First-principles data

When TaVRu2 in P4/mmm (-0.75% biaxial strain in the (001) plane) is calculated with DFT-LDA, the mean density of states in a window of roughly ±0.2 eV centred on E_F is 0.931 states/eV per atom and the ⟨v_F⟩ is 3.634 10⁵ m/s.

We ran optB88-vdW on TaNbS3Se in P3m1 (+0.8% biaxial strain in the (0001) plane) and found that its mean density of states in a window of roughly ±0.2 eV centred on E_F is 0.861 states/eV per atom.

When PtAgCu2 in P2/m (+1% biaxial strain in the (001) plane) is calculated with DFT (PBEsol), the mean density of states in a window of roughly ±0.2 eV centred on E_F is 0.337 states/eV per atom, the ⟨v_F⟩ is 7.459 10⁵ m/s, the strain-induced change in total energy is 2.544 meV/atom and the ⟨σ_∥⟩ (tension positive) is 2.915 GPa.

When TiNbGe2 in Cmmm (-1% biaxial strain in the (001) plane) is calculated with DFT (PBE), the mean density of states in a window of roughly ±0.2 eV centred on E_F is 0.555 states/eV per atom, the ⟨v_F⟩ is 4.107 10⁵ m/s, the strain-induced change in total energy is 1.728 meV/atom and the ⟨σ_∥⟩ (tension positive) is -1.693 GPa.

When Ca2AuAlO4 in P4/mmm is calculated with DFT-LDA, the mean density of states in a window of roughly ±0.2 eV centred on E_F is 0.194 states/eV per atom.

When cubic SrRuO3 in Pm-3m is calculated with r2SCAN meta-GGA, the mean density of states in a window of roughly ±0.2 eV centred on E_F is 0.227 states/eV per atom, the electron spin polarization in an energy window around E_F is -64.41 % and the largest single-site spin moment (m_max) is 1.451 μ_B. As measured, SrRuO3 (perovskite, Pnma) has an ordered moment of 1.4 μB (for Ru, neutron diffraction).

When Sn5Ge3 in P-43m is calculated with DFT (PBEsol), the mean density of states in a window of roughly ±0.2 eV centred on E_F is 0.064 states/eV per atom.

When CuSnCd2Se4 in C2/m (at 12 GPa) is calculated with r2SCAN meta-GGA, the mean density of states in a window of roughly ±0.2 eV centred on E_F is 0.254 states/eV per atom.

When Ta2NbTiC3 in R3m (at 10 GPa) is calculated with DFT (PBE), the mean density of states in a window of roughly ±0.2 eV centred on E_F is 0.450 states/eV per atom.

We ran AM05 on TiMoN2 in P-3m1 (+1.5% biaxial strain in the (0001) plane, other dimensions held) (remark: doubtful) and found that its mean density of states in a window of roughly ±0.2 eV centred on E_F is 0.318 states/eV per atom.

When HfReSe4 in P2/m is calculated with DFT-LDA, the mean density of states in a window of roughly ±0.2 eV centred on E_F is 0.532 states/eV per atom.

When TaNbC in P3m1 (+1.5% biaxial strain in the (0001) plane, other dimensions held) is calculated with DFT-LDA, the mean density of states in a window of roughly ±0.2 eV centred on E_F is 0.340 states/eV per atom, the strain-induced change in total energy is 12.42 meV/atom and the ⟨σ_∥⟩ (tension positive) is 9.246 GPa.

We ran WC on HfTiNbN3 in P3m1 and found that its mean density of states in a window of roughly ±0.2 eV centred on E_F is 0.374 states/eV per atom.

When B27 FeB is calculated with MS2, the mean density of states in a window of roughly ±0.2 eV centred on E_F is 0.576 states/eV per atom, the electron spin polarization in an energy window around E_F is -56.50 % and the largest single-site spin moment (m_max) is 1.257 μ_B. Measurements on it find an ordered moment of 1.1 μB (for Fe, 4 K, magnetisation).

When SrSi2 in I4/mmm is calculated with DFT-LDA, the mean density of states in a window of roughly ±0.2 eV centred on E_F is 0.440 states/eV per atom and the ⟨v_F⟩ is 5.154 10⁵ m/s.

When MnRu3 in Pmmm is calculated with DFT (PBEsol), the mean density of states in a window of roughly ±0.2 eV centred on E_F is 1.121 states/eV per atom, the ⟨v_F⟩ is 3.870 10⁵ m/s, the electron spin polarization in an energy window around E_F is 6.28 % and the largest single-site spin moment (m_max) is 1.922 μ_B.